Simulation summary

[DFT-PBEsol] KSc2NbO6 (C2/m): average volume per atom = 12.4 Å3/atom
[HSE06+D3] MgOCl (C2/m, no. 12): average volume per atom = 15.6 Å3/atom
[PET-OMat-S (machine-learned potential)] InTm2 (P6_3/mmc, no. 194), at 4 GPa: average volume per atom = 25.4 Å3/atom; vs observed: InTm2 (P63/mmc) at ambient pressure: volume 26.58 Å³/atom (diffraction)
[DFT (r2SCAN)] Be3HgS2Se2 (Cmm2, no. 35): average volume per atom = 18.5 Å3/atom